## ordered Hf₀.₄Zr₀.₆C (space group No. 166), -1% uniaxial strain along [1-100]
PET-OMAD-S (machine-learned potential) results
volume per atom: 12.5 Å³/atom

## TiTaNbC₃ (space group No. 107)
MACE-MPA-0 (machine-learned potential) results
volume per atom: 10.9 Å³/atom

## Nb₄SbAsP₂ (space group No. 7)
PBEsol results
cell parameter a: 4.889 angstrom
lattice parameter b: 9.740 angstrom
c: 6.292 angstrom
density: 7.591 g/cm³
average distance from each atom to its closest neighbor: 2.534 angstrom
β angle of the conventional unit cell: 113.0 degrees

## platinum disulphide, ultrathin sheet
MACE-MPA-0 (machine-learned potential) results
remark: without LO-TO splitting
highest Γ-point phonon frequency: 323 1/cm

## Bi2Pd (space group I4/mmm), -2.4% biaxial strain in the (001) plane
PBE+D3(BJ) results
volume per atom: 23.6 Å³/atom
lab value: unstrained Bi2Pd (I4/mmm): volume = 24.46 Å³/atom (diffraction)

## Al₄P₂AsSb (space group No. 25), at 3 GPa
PBEsol results
harmonic average of the effective mass of holes over crystal directions: 0.357 mₑ

## pre-perovskite lead(II) titanate, +3% biaxial strain in the (001) plane
PBE results
energy difference ΔE with respect to the unstrained lattice: 5.220 meV/atom
mean in-plane normal stress in the tension-positive convention: 1.966 GPa

## CrGa4 (space group Immm)
PBEsol results
remark: not the ground state
magnetic moment per atom: 0.37 μ_B/atom

## Ti₂WNbRu₄ (space group No. 47)
PET-MAD-S 1.6 (machine-learned potential) results
B_0: 194 GPa

## MnZnPI (space group No. 8), +2.25% biaxial strain in the (010) plane, other dimensions held
PBE results
DOS within ~0.4 eV of E_F: 0.153 states/eV per atom
max. atomic spin moment m_s: 3.967 μ_B
energy difference ΔE with respect to the unstrained lattice: 4.128 meV/atom
mean in-plane normal stress in the tension-positive convention: 1.152 GPa

## indium trichloride, ultrathin sheet
BLYP results
remark: without LO-TO splitting
highest Γ-point phonon frequency: 271 1/cm

## CuAlCr₄S₈ (space group No. 216), -1.5% biaxial strain in the (001) plane
r²SCAN results
computed band gap: 0.73 eV

## RbSnF₃ (space group No. 221), on the lattice of CsSnF3
PBEsol results
remark: without LO-TO splitting
highest Γ-point phonon frequency: 113 1/cm

## Ir2Cu (space group I4/mcm), -2% biaxial strain in the (001) plane
PET-OMAD-S (machine-learned potential) results
energy difference ΔE with respect to the unstrained lattice: 13.20 meV/atom
mean in-plane normal stress in the tension-positive convention: -7.974 GPa

## Ga₄P₂AsSb (space group No. 160)
HSE06 results
computed band gap: 0.20 eV

## Hg₂Mg₃S₄Se (space group No. 160), +2% biaxial strain in the (0001) plane, other dimensions held
PBEsol results
remark: doubtful: the gap is so narrow that the bands may be inverted
harmonic average of the effective mass of holes over crystal directions: 0.159 mₑ

## Ta₂W₃Ge₂Si₈ (space group No. 42), +3% biaxial strain in the (001) plane, other dimensions held
PBEsol results
DOS within ~0.4 eV of E_F: 0.265 states/eV per atom
energy difference ΔE with respect to the unstrained lattice: 36.44 meV/atom
mean in-plane normal stress in the tension-positive convention: 12.91 GPa

## W₂ZrN₃ (space group No. 71)
PBE results
DOS within ~0.4 eV of E_F: 0.521 states/eV per atom

## CaGaGeH (space group No. 156), +2% biaxial strain in the (0001) plane
r²SCAN results
average electron effective mass: 0.22 mₑ

## Cd₃S₂Te (space group No. 164)
PET-MAD-S 1.6 (machine-learned potential) results
remark: without LO-TO splitting
highest Γ-point phonon frequency: 256 1/cm

## niobium diantimonide (space group No. 12)
WC results
remark: doubtful
DOS within ~0.2 eV of E_F: 0.158 states/eV per atom

## MnCoNi₂ (space group No. 47)
PBEsol results
longest Co–X distance (X = first-shell neighbor): 2.470 angstrom

## Ca2Cd2AlAs (space group P-6), +1% biaxial strain in the (0001) plane
PBEsol results
strain perpendicular to the (0001) plane: -1.005 %

## cubic perovskite BaMoO₃, at 4 GPa
PBE results
computed band gap: 0.00 eV

## MgZnAs₂O₇ (space group No. 12), C2 order with 67% unlike pairs
PBEsol results
ΔE_f: -1.65 eV/atom

## ordered W₀.₂₅Mo₀.₇₅S₂ (space group No. 25), +0.8% biaxial strain in the (001) plane
PET-OMat-S+D3(BJ) (machine-learned potential) results
volume per atom: 17.8 Å³/atom

## V₃CrO₈ (space group No. 12), -1.5% biaxial strain in the (100) plane
PBE results
magnetic moment per atom: 0.41 μ_B/atom

## Co3Cu2Si (space group P4332)
PBE results
magnetic moment per atom: 0.60 μ_B/atom

## SnCd₂F₆ (space group No. 63)
PET-MAD-S 1.6 (machine-learned potential) results
B_0: 98 GPa

## Mn₂Al₄O₉ (space group No. 55)
PBE+U results
volume per atom: 12.2 Å³/atom

## Mg₃SSe₂ (space group No. 156)
PBEsol results
ΔE_f: -1.27 eV/atom

## Na₉Ga₄ (space group No. 63), -1.5% biaxial strain in the (001) plane
PBEsol results
remark: doubtful
DOS within ~0.4 eV of E_F: 0.432 states/eV per atom